DFT-r2SCAN gives a slab cut parallel to the (100) plane of V$_{5}$GaAl$_{2}$ (approximately 9 Å in thickness, {110}-oriented with respect to the parent tetragonal axes) a work function φ of 4.5 eV.
DFT-r2SCAN gives the (010) surface of Cu2CdGeS3Te (Cm) (4.0 Å film) a surface energy per unit area of 0.5 J m⁻².
DFT-HSE06 gives Bi substituting for As in La2Pt3As (Fmmm) (1 in 6) a D(E) averaged from about 0.4 eV below to about 0.4 eV above E$_{F}$ of 0.353 states/eV per atom.
PBEsol+DMFT gives Ni2Ge (P63/mmc) a largest screened d-shell local moment in the paramagnetic phase of 0.085 μB and a highest instantaneous on-site magnetic moment of the d electrons of 0.995 μB.
DFT-r2SCAN predicts that SrTiB4 (Cmmm) has a V/N of 11 Å3/atom.
DFT-PBEsol predicts that Sc3BiSe4S2 (P21/m) has a m$_{h}$* (harmonic average over directions) of 0.701 mₑ and a mixing enthalpy with respect to P21/m Sc$_{3}$BiS$_{6}$ and P21/m Sc$_{3}$BiSe$_{6}$ of 8.932 meV per atom.
PBEsol+DMFT predicts that the B$_{\mathrm{C}}$ defect (site 1 of 6) in trigonal TiMoSiC$_{3}$ (P3m1) (substituted fraction x = 1/18) has a largest screened d-shell local moment in the paramagnetic phase of 0.081 μB and a highest instantaneous on-site magnetic moment of the d electrons of 1.743 μB.
DFT-r2SCAN predicts that the V$_{\mathrm{Co}}^{×}$ defect in rhombohedral CoCuO$_{3}$ (R$\bar{3}$) (40-atom supercell) (remark: doubtful) has a total spin moment m$_{s}$ of the cell of 15 μB.
DFT-r2SCAN predicts that P substituting for O (site 7 of 8) in AgNb3O8 (Cm) (1 in 24) has a total spin moment m$_{s}$ of the cell of 1 μB and a maximum atom-resolved spin moment of 0.270 μB.
DFT-HSE06 gives Ti substituting for Cu in orthorhombic Cu2GeSe3 (Imm2) (1 in 10) a total spin moment m$_{s}$ of the cell of 1.632 μB and a maximum atom-resolved spin moment of 1.351 μB.
HSE06+D3 predicts that a sheet of BiSb3S3Te3 (Pm) (1 layer) (remark: doubtful) has an electron affinity χ of 4.2 eV.
r2SCAN+rVV10 gives hexagonal magnesium silicide (P$\bar{6}$2m) (remark: doubtful: it includes the strain energy of another functional's geometry) a formation enthalpy of -0.1 eV/atom. Experimentally, Mg2Si (Fm-3m) has a formation enthalpy of -67 kJ/mol, or -0.23 eV/atom.
TPSSh predicts that cubic Cs$_{2}$RbGaF$_{6}$ (Fm$\bar{3}$m) has a calculated largest gap near E$_{F}$ of 7.863 eV and a calculated energy of the lowest unoccupied state relative to the highest occupied state of 7.863 eV.
mBEEF gives the Si$_{\mathrm{Sb}}$ defect in trigonal PdPtSb$_{2}$ (P$\bar{3}$m1) (substituted fraction x = 1/18) (remark: doubtful: it includes the strain energy of another functional's geometry) a substitutional energy of 0.1 eV.
DFT (LDA) gives the V$_{\mathrm{P}}^{×}$ defect in trigonal MgBe$_{2}$P$_{2}$ (P$\bar{3}$m1) (45-atom supercell) a calculated largest gap near E$_{F}$ of 0.907 eV and a calculated energy of the lowest unoccupied state relative to the highest occupied state of 0.000 eV.
DFT-HSE06 gives the (101) face of tetragonal LaY$_{4}$Ag (P4/mmm) (slab thickness = 10.4 Å) a D(E) averaged from about 0.2 eV below to about 0.2 eV above E$_{F}$ of 1.079 states/eV per atom.